DFT results

| crystal | symmetry | system | method | result | expt. |
|---|---|---|---|---|---|
| InGa₄AlAs₆ | No. 25 | using the InGa₄AlP₆ cell parameters | HSEsol | calculated smallest valence-to-conduction band gap at the same k-point 1.752 eV; median ħω of optical transitions 5.093 eV | - |
| beta-TaNO | - | - | hybrid DFT (HSE06) | calculated smallest valence-to-conduction band gap at the same k-point 3.390 eV | smallest direct gap 2.67 eV (powder, optical) |